Simulation summary

Compound & Space group & Case & Functional & Result & measured \\
\hline
PH$_3$S & P$\bar{1}$ & - & r²SCAN+rVV10 & magnetic moment per atom 0.00 μB/atom & - \\
LaBiN2 & C2/c & - & HSE06 & computed band gap 1.28 eV & - \\
Ca3PtSi5 & P-62m & - & r2SCAN & formation energy from the elements -0.71 eV/atom & - \\
half-Heusler LuNiSb & F-43m & - & r2SCAN & volumetric mass density 9.79 g/cm3; energy relative to the most stable decomposition products -149 meV/atom; crystal binding energy relative to isolated atoms 4.80 eV/atom & - \\
TiNa$_2$N$_2$ & I$\bar{4}$2d & - & HSE06 & computed band gap 3.16 eV & - \\
beta-Li$_3$PO$_4$ & - & gap: HSE06, wavelength: 589, thickness: 500 & r²SCAN with independent particles and HSE06's gap, at 589 nm & real refractive index (589 nm) 1.57; birefringence at 589 nm 0.003 & refractive index = 1.567 (at 589 nm, greatest principal value, optical mineralogy) \\
Sr$_4$N$_2$BrF & R$\bar{3}$m & - & r2SCAN & volume 21.6 A^3/atom & - \\
KCr3As3 & P21/m & - & r2SCAN & magnetic moment per atom 0.00 μB/atom & - \\
Cu$_2$PbS$_2$ & I4/mmm & - & r2SCAN & volumetric mass density 7.39 g/cm3; energy relative to the most stable decomposition products 66 meV/atom; crystal binding energy relative to isolated atoms 3.64 eV/atom & - \\
GaCa$_2$Li & Amm2 & - & r2SCAN & formation energy from the elements -0.24 eV/atom & - \\
Ti2Fe2Sn & P4/mbm & - & r2SCAN & magnetic moment per atom 0.66 μB/atom & - \\
PdCo$_4$Sc & P6$_3$mc & - & r2SCAN & formation energy from the elements -0.23 eV/atom & - \\
GaLiS$_2$ & I$\bar{4}$2d & - & r2SCAN & volumetric mass density 2.93 g/cm3; energy relative to the most stable decomposition products -103 meV/atom; crystal binding energy relative to isolated atoms 3.77 eV/atom & GaLiS2 (Pna21): density = 2.94 g/cm³ (calculated X-ray density) \\
GeH$_3$Cl & Cmc2$_1$ & - & r²SCAN+D4 & volume 16.1 A^3/atom & - \\
La$_2$TeF$_4$ & R$\bar{3}$m & - & r²SCAN+U & magnetic moment per atom 0.00 μB/atom & - \\
half-Heusler MnCoTe & - & - & PBE & highest magnetic moment on any atom 3.46 Bohr magnetons; saturation magnetic polarisation J$_s$ 0.93 T; abs(P(E$_F$)) 100 %; E(lowest non-FM order) − E(FM) 140 meV per magnetic atom & - \\
K$_{2}$WMoO$_{6}$ & C2/m, #12 & - & r²SCAN+U & volume 12.6 A^3/atom & - \\
K6Cu2O5 & C2/m & - & r2SCAN & volumetric mass density 2.93 g/cm3; energy relative to the most stable decomposition products 54 meV/atom; crystal binding energy relative to isolated atoms 3.24 eV/atom & - \\
CoZr$_3$ & Cmcm & - & LDA & volumetric mass density 7.48 g/cm3; DOS at the Fermi level 1.09 per eV per atom & density = 7.07 g/cm³ (PuBr3 (BRe3) type) \\
beta-MnS & F-43m & - & r²SCANh & highest magnetic moment on any atom 4.25 Bohr magnetons; saturation magnetic polarisation J$_s$ 0.00 T; E(lowest non-FM order) − E(FM) -138 meV per magnetic atom & ordered moment = 5 μB (β, zinc blende, for Mn) \\
VUO$_5$ & P222$_1$ & - & r²SCAN+rVV10 & highest magnetic moment on any atom 0.86 Bohr magnetons; saturation magnetic polarisation J$_s$ 0.00 T & - \\
SbBO$_2$F$_2$ & P4bm & - & r²SCAN+D4 & formation energy from the elements -2.20 eV/atom & - \\
Pb$_2$SrBa$_2$O$_7$ & Cc & - & r2SCAN & volume 16.5 A^3/atom & - \\
GaTaHfC & R3m & - & PBEsol, from the elastic constants & longitudinal elastic wave velocity of the polycrystalline aggregate 4.99 km/s; v$_t$ (polycrystal) 2.81 km/s; Debye temperature θ$_D$ calculated from elastic constants 374 K & - \\
W$_2$VScB$_6$ & Amm2 & - & r2SCAN & formation energy from the elements -0.67 eV/atom & - \\
sulvanite NbCu$_3$S$_4$ & - & - & r2SCAN & computed minimum vertical gap between the valence and conduction bands 2.26 eV & - \\
CoW$_2$B$_2$ & Immm & - & r²SCAN+rVV10 & volumetric mass density 14.73 g/cm3; crystal binding energy relative to isolated atoms 7.32 eV/atom; DOS at the Fermi level 0.468 per eV per atom & - \\
rutile GeO$_2$ & - & - & PBE & formation energy from the elements -1.58 eV/atom & formation enthalpy = -580.1 kJ/mol (298.15 K) \\
Li$_3$BrCl$_2$ & P$\bar{3}$m1 & - & HSE06 & volume 18.0 A^3/atom & - \\
V$_6$O$_{13}$ & C2/m & - & r²SCAN+U & volume 11.4 A^3/atom & volume = 11.49 Å³/atom (diffraction) \\
BeCO$_3$ & P3$_1$21 & - & r²SCAN+rVV10 & B$_0$ 100 GPa & - \\
La2GeCl2 & P-3m1 & - & PBE & formation energy from the elements -1.74 eV/atom & - \\